Calculated properties

Compound, Symmetry, System, experiment, Method, Remark, Result
orthorhombic AgLi, "Cmcm, no. 63", -, -, TPSS, doubtful: it includes the strain energy of another functional's geometry, formation enthalpy -0.11 eV/atom
tetragonal AlBi2O6Ti, "P4/mmm, no. 123", -, -, MACE-MPA-0 (machine-learned potential), -, lowest optical phonon frequency at Γ (imaginary shown as negative) -210.0 cm⁻¹
SnO, Pmn21, -, SnO (P4/nmm): density = 6.45 g/cm³ (given as specific gravity), r2SCAN+rVV10, -, D_calc 5.921 g/cm3; average distance from each atom to its closest neighbor 2.124 Å; lattice constant a 3.312 Å; lattice parameter b 5.770 Å; cell length c 3.954 Å; minimum distance from Sn to any other atom 2.124 Å
WP, P-6m2, -, -, PBEsol, -, average DOS within approximately ±0.2 eV of the Fermi level 0.380 states/eV per atom; average band velocity magnitude at EF 6.848 10⁵ m/s
PbZrO3, Amm2, -1% biaxial strain in the (010) plane, "PbZrO3 (Amm2): a = 4.134, b = 5.89, c = 5.897 Å (diffraction, on the paper's own axes); unstrained PbZrO3 (Pbam): density = 8.3 g/cm³", PBEsol, -, lattice constant a 4.077 Å; lattice parameter b 5.911 Å; cell length c 5.935 Å; D_calc 8.044 g/cm3; average distance from each atom to its closest neighbor 2.092 Å; shortest O nearest-neighbour distance 2.016 Å
tetragonal O5Ta2, "I4/mmm, no. 139", -, "O5Ta2 (Amm2): band gap = 4.0 eV (powder, diffuse reflectance)", RPBE, -, "theoretical direct gap Eg,dir 1.729 eV"
orthorhombic AgLiNbZr, "Pmm2, no. 25", -1% (100) biaxial strain, -, PET-OMat-S (machine-learned potential), -, "strain-induced change in total energy 1.861 meV/atom; average in-plane normal stress (+ tensile, − compressive) -1.632 GPa"
orthorhombic Co4PbPd8Sb3, "Pmm2, no. 25", -, -, PBE, -, formation enthalpy -0.09 eV/atom